First-principles data

We ran r²SCAN on LiNbO3-type FeInO3 (remark: not the ground state) and found that its formation energy is -1.70 eV/atom.

When Sn (Pm-3m) is calculated with PET-MAD-S 1.6 (machine-learned potential), the volume is 28.6 Å³/atom. Measurements on Sn (I41/amd) find a volume of 27.06 Å³/atom (298 K, diffraction).

We ran PBE on Pd2LaSi2 (I4/mmm) (under biaxial strain of +1.5% in the (001) plane, other dimensions fixed) and found that its density of states within about 0.2 eV of the Fermi level is 0.515 states/eV per atom, its energy relative to the unstrained cell is 6.260 meV/atom and its mean in-plane stress, positive in tension is 3.564 GPa.

When WHfO5 (Pmn2_1) (ε_biax = -1% in the (010) plane) is calculated with PBEsol, the volume is 13.9 Å³/atom.